Computed values

Task: estimate the CHGNet 0.3.0 (machine-learned potential) result for Hf2MoN3 (Immm) (at 12 GPa).
Answer: V/N 10.7 Å³ per atom

Task: estimate the GFN1-xTB (tight binding) result for SiGe (P-3m1, trigonal) ((0001)-plane biaxial strain: +2.4%) (remark: without LO-TO splitting).
Answer: ω_max(Γ) 395 cm⁻¹
As measured, Si0.5Ge0.5 (diamond-type random alloy, Fd-3m) has a highest zone-centre phonon of 490 cm⁻¹ (film, 300 K, Raman scattering).

Task: estimate the optB88-vdW result for NbWS₃Se (C2/m, monoclinic) (remark: doubtful).
Answer: near-Fermi-level density of states (DOS, window half-width ≈ 0.4 eV) 0.469 states/eV per atom

Q: What does PET-OMat-S (machine-learned potential) give for Sn₂SSe (P4/mmm, tetragonal) (using the Cd₂SSe cell parameters)?
A: The lowest q = 0 optical phonon frequency ν_opt (minus sign if imaginary) is 43.72 cm⁻¹.